crystal & symmetry & system & observed & theory & remark & result \\
\hline
ZnSiN₂ (zinc silicon nitride) & P3m1 & uniaxial strain ε = -1% along [0001] & - & DFT-PBEsol & - & strain energy 1.244 meV/atom; uniaxial normal stress (compression negative) -3.693 GPa \\
TaNbN₂ & P-6m2 & P-6m2 atomic arrangement with 25% mixed pairs & - & DFT-PBEsol & - & density of states within about 0.4 eV of the Fermi energy 0.189 states/eV per atom; energy measured from that of the P-3m1 ordering with an unlike-pair fraction of 25% 0.336 meV/atom \\
HgSiNAs & P3m1 & - & - & MACE-MPA-0 (machine-learned potential) & - & volume per atom 19.3 Å^3/atom \\
ScGaZnO₄ & R3m & same cell size and shape as InGaZnO₄ & - & DFT-PBE & - & frequency of the lowest Γ-point optical mode (negative values denote imaginary frequencies) 99.16 1/cm \\
spinel ZnNi₂O₄ & - & (111) in-plane biaxial strain of +2%, no out-of-plane cell relaxation & - & DFT-PBEsol & - & density of states within about 0.4 eV of the Fermi energy 0.537 states/eV per atom; spin polarization P close to the Fermi level 80.29 %; largest on-site spin moment 0.805 μB; strain energy 9.945 meV/atom; average in-plane stress (tensile positive) 8.213 GPa \\
SrLaInO4 & I4mm & - & - & DFT-r2SCAN & - & directionally averaged hole effective mass (harmonic mean) 0.715 m0 \\
wurtzite cadmium sulphide & P6₃mc & - & volume 25.12 Å³/atom (diffraction) & DFT-PBE & - & volume per atom 26.3 Å^3/atom \\
CrB & Cmcm & +2% uniaxial strain along [010] & - & DFT-r2SCAN & - & frequency of the lowest Γ-point optical mode (negative values denote imaginary frequencies) 276.5 1/cm \\
Zn₂SSe & Cm & - & - & DFT-PBE & - & formation energy from the elements -0.74 eV atom⁻¹ \\
TiCoNi₂Si₈ & Cmmm & - & - & revPBE & doubtful: it includes the strain energy of another functional's geometry & formation energy from the elements -0.18 eV atom⁻¹ \\
Mg₁₆EuAl₁₂ & I-43m & - & - & PBE+U & - & lattice constant a 10.58 angstrom \\
NaNbO3 & Pm-3m & - & volume 12.24 Å³/atom (diffraction) & DFT-PBE & - & volume per atom 12.6 Å^3/atom \\